crystal	symmetry	case	functional	remark	result	measured
zinc blende AlP	No. 216	-	GLLB-SC	-	calculated smallest direct gap 4.754 eV	smallest direct gap = 3.62 eV
B1 HfC	-	-	vdW-DF-cx	-	density of states within about 0.2 eV of the Fermi level 0.140 states/eV per atom	-
cubic Rb₂S	-	-1.2% biaxial strain in the (110) plane	PBEsol	-	volume 37.0 Å³/atom	unstrained Rb2S (Fm-3m): volume = 37.31 Å³/atom (diffraction)
RbO₃Cl	No. 160	-	r2SCAN	-	elastic constant C33 24.12 GPa; elastic constant C44 13.65 GPa; Poisson's ratio (Hill average) 0.260; longitudinal speed of sound in a polycrystal 3.401 km/s; transverse speed of sound in a polycrystal 1.938 km/s; elastic Debye temperature 248.8 K	-
akimotoite (MgSiO₃)	-	-	PET-OMat-S (machine-learned potential)	-	volume 9.1 Å³/atom	volume = 8.75 Å³/atom (diffraction)
Ti	Fm-3m	at 12 GPa	PBEsol	-	phonon-limited resistivity at 300 K 31.0 μΩ cm	Ti (P63/mmc) at ambient pressure: resistivity = 43.1 μΩ cm (298 K)
Ti2VC2N	I4mm	-	r2SCAN	-	calculated band gap 0.00 eV	-
AlSb	-	+3% uniaxial strain along [110]	rSCAN	-	calculated band gap 1.19 eV	unstrained AlSb (F-43m): band gap = 1.6 eV (300 K)
TlBiS₂	No. 166	-	PBE	-	mean electron effective mass 0.16 m_e	-
Pd₂AuCuSn	No. 156	-	PBEsol	-	volume 17.5 Å³/atom	-
half-Heusler TiIrSb	No. 216	-	PBEsol	-	volume 19.0 Å³/atom	-
tetragonal SrMoO₄	-	-	PBE	-	volume 15.2 Å³/atom	volume = 14.71 Å³/atom (diffraction)
Si7Ge	P-43m	-	PET-OMAD-S (machine-learned potential)	-	shear modulus (Hill average) 49.40 GPa; Young's modulus (Hill average) 124.1 GPa; highest zone-centre vibration of the computed cell 494.2 cm⁻¹; energy of mixing from Ge and Si in the Fd-3m structure 4.166 meV/atom; Poisson's ratio (Hill average) 0.256; Vickers hardness (empirical estimate) 7.460 GPa	-
SrC2	I4/mmm	on the lattice of CaC2	HSE06@PBE	-	calculated smallest direct gap 3.177 eV	-
HT-LiCoO₂	-	-1% biaxial strain in the (10-10) plane	PBEsol	doubtful	strain normal to the (10-10) plane 0.562 %	-
Ge₅Si	No. 156	-	r2SCAN+rVV10	-	calculated band gap 0.66 eV	-
zinc blende ZnS	No. 216	+0.8% biaxial strain in the (001) plane	PBEsol	-	mean electron effective mass 0.17 m_e	unstrained ZnS (zincblende, F-43m): electron mass = 0.34 m_e (average mass at zone centre)
Ni3Sc2S2	R-3m	-	MACE-MPA-0 (machine-learned potential)	-	shear modulus (Hill average) 43.16 GPa; Young's modulus (Hill average) 111.0 GPa; elastic constant C11 158.2 GPa; elastic constant C12 57.27 GPa; elastic constant C13 58.79 GPa; elastic constant C33 120.4 GPa	-
LaRuC	No. 129	-	PBEsol	-	lowest optical phonon at the zone centre (negative if imaginary) 57.26 cm⁻¹; resistivity from phonons at 300 K (in the basal plane) 71.57 μΩ cm; resistivity from phonons at 300 K (along c) 68.51 μΩ cm; electron-phonon coupling constant λ 0.770; electrons' mean free path at 300 K 2.010 nm	-
SrCd₂Sb₂	No. 164	-	PBEsol	-	elastic constant C44 11.65 GPa; Poisson's ratio (Hill average) 0.314; longitudinal speed of sound in a polycrystal 3.284 km/s; transverse speed of sound in a polycrystal 1.710 km/s; elastic Debye temperature 184.0 K	-
LaPd₂Pb	No. 123	-	optB88-vdW	-	density of states within about 0.4 eV of the Fermi level 0.580 states/eV per atom; highest zone-centre vibration of the computed cell 119.6 cm⁻¹	-
Nb	-	at 15 GPa	PBEsol	-	lattice constant a 3.192 Å; density 9.485 g/cm³; mean distance to the nearest neighbour 2.765 Å; shortest distance from Nb to its first shell of neighbours 2.765 Å; longest distance from Nb to its first shell of neighbours 2.765 Å; change in volume -6.970 %	Nb (Im-3m) at ambient pressure: a = 3.294 Å, density = 8.6 g/cm³ (fibre)
SnSi7	P3m1	-	PET-OMAD-S (machine-learned potential)	-	lowest optical phonon at the zone centre (negative if imaginary) 47.24 cm⁻¹	-
MgCdO₂	No. 123	-	PET-OMAD-S (machine-learned potential)	-	transverse speed of sound in a polycrystal 3.401 km/s; elastic Debye temperature 500.1 K	-
MoCoNiCu	I-4m2	-	PBEsol	-	elastic constant C13 195.1 GPa; elastic constant C33 352.6 GPa; elastic constant C44 118.5 GPa; Drude plasma energy (mean over directions) 4.213 eV; Drude plasma energy (in the basal plane) 4.956 eV; Drude plasma energy (along c) 2.030 eV	-
hcp Hf	P63/mmc	-	r2SCAN	-	density of states within about 0.2 eV of the Fermi level 0.670 states/eV per atom; Drude plasma energy (mean over directions) 4.288 eV; Drude plasma energy (in the basal plane) 4.218 eV; Drude plasma energy (along c) 4.423 eV; resistivity times mean free path, ρλ (mean over directions) 14.03 10⁻¹⁶ Ω m²; resistivity times mean free path, ρλ (in the basal plane) 15.13 10⁻¹⁶ Ω m²	-
Zr₃NbN₄	No. 221	-	PBE	-	volume 11.8 Å³/atom	-
antifluorite Be₂B	-	-	PBE+D3	-	density of states within about 0.2 eV of the Fermi level 0.239 states/eV per atom; mean Fermi velocity 9.986 10⁵ m/s	-
fluorite CeO₂	-	at 6 GPa	LDA	-	volume 12.5 Å³/atom	CeO2 (Fm-3m) at ambient pressure: volume = 13.20 Å³/atom (diffraction)
LuPdSb	No. 216	on the lattice of LuNiSb	LDA	without LO-TO splitting	highest zone-center phonon frequency 217 cm-1	-
cubic Laves phase LaNi₂	-	-	PBEsol	-	density 8.997 g/cm³; mean distance to the nearest neighbour 2.704 Å; lattice constant a 7.233 Å; mean distance from the Ni site to its 6 nearest neighbours 2.557 Å	a = 7.312 Å (diffraction)
Ru	-	-	PBEsol	-	density of states within about 0.2 eV of the Fermi level 0.792 states/eV per atom; mean Fermi velocity 6.592 10⁵ m/s; shear modulus (Hill average) 220.4 GPa; Young's modulus (Hill average) 546.7 GPa; elastic constant C11 634.9 GPa; elastic constant C12 200.1 GPa	shear modulus = 173 GPa (hcp, 298 K, annealed), Young's modulus = 414 GPa (hcp, 293 K, static), C11 = 564 GPa (single crystal, 295 K, picosecond acoustics), C12 = 187.8 GPa (hcp, single crystal, 298 K)